rocksalt EuTe (space group Fm-3m, #225) was studied in BEEF-vdW, where its ΔHf equals -1.7 eV/atom. Experiment gives it a formation enthalpy of -389.9 kJ/mol (rock-salt, 298 K). hexagonal GaInO3 was studied in AM05, where its V/N equals 12 Å3/atom. In experiments on it, the volume is 11.42 Å³/atom (diffraction). Within r²SCANh, scheelite F4LiY is found to have a characteristic Debye temperature Θ of 429 K. Within GGA-PBE, X2-O5SiY2 (space group C2/c, #15) is found to have a low-frequency dielectric constant of 12. As measured, it has a static permittivity of 11.47 (greatest principal value, infrared generalized ellipsometry). cubic perovskite BaIrO3 was studied in revPBE+D3, where its net magnetic moment μ equals 0.0 μ_B/atom. When BaIrO3 (9-layer polytype, C2/m) is measured, the saturation moment per atom is 0.006 μB (5 K, magnetisation). Within revPBE, Al3H3Mn2O14Si3 (space group P2_1/m, #11) is found to have a V/N of 10 Å3/atom. Measurements on it find a volume of 9.33 Å³/atom (diffraction). Within vdW-DF3-opt2, orthorhombic O3TiY (remark: the same as without the splitting, since it is a metal in vdW-DF3-opt2) is found to have a NAC-corrected ω_max at Γ of 536 cm⁻¹. wolframite InO4Ta (space group P2/c, #13) was studied in r²SCAN+D3, where its a equals 4.833 angstrom, its unit cell dimension b equals 5.782 angstrom, its c-axis length equals 5.156 angstrom and its lattice parameter β equals 91.30 °. In experiments on InO4Ta (P2/c), a = 4.826, b = 5.775, c = 5.155 Å (wolframite, powder XRD, on the paper's own axes). K2SO4 (space group Pnma) was studied in HSE06+D3 (remark: without LO-TO splitting), where its highest-frequency Γ mode without LO–TO splitting equals 1205 cm⁻¹. Experiment gives K2SO4 (Pnma) a highest zone-centre phonon of 1146 cm⁻¹ (powder, Raman). Within LAK, Ba2ZnWO6 (space group Fm-3m) is found to have a ΔHf of -2.7 eV/atom. Within PBE+D3, fluorite-type F2Sr is found to have a C33 of 119 GPa, a C44 of 29.2 GPa and a C66 of 29.2 GPa. Measurements on F2Sr (Fm-3m) find a C44 of 31.7 GPa (cubic, single crystal, 298 K). AgY (space group Pm-3m, #221) was studied in B3LYP, where its V/N equals 25 Å3/atom. As measured, it has a volume of 23.52 Å³/atom (diffraction). Ce7Ni3 (space group P6_3mc, #186) was studied in HSEsol, where its net magnetic moment μ equals 0.8 μ_B/atom. spinel Cr2S4Zn was studied in LAK, where its calculated Eg equals 1.4 eV. defect chalcopyrite ZnGa2S4 (space group I-4) was studied in revTPSS, where its ΔHf equals -0.7 eV/atom. Heusler GaNi2V was studied in GGA-PBE, where its V/N equals 12 Å3/atom. As measured, it has a volume of 12.23 Å³/atom (diffraction).